Computed values

Compound & Symmetry & observed & Functional & Result \\
\hline
rhombohedral Mg$_{7}$Si$_{3}$Te & R3m & - & DFT-r2SCAN & formation energy per atom -0.25 eV per atom \\
tetragonal ThMg$_{2}$ & I4/mmm & ThMg2 (Fd-3m): volume 26.23 Å³/atom (diffraction) & DFT-r2SCAN & V/N 26.4 A^3/atom \\
hexagonal Gd$_{2}$In & P6$_{3}$/mmc & - & DFT-PBE & bulk modulus B 49 GPa \\
ZrTiB4 & Immm & - & DFT-r2SCAN & formation energy per atom -1.04 eV per atom \\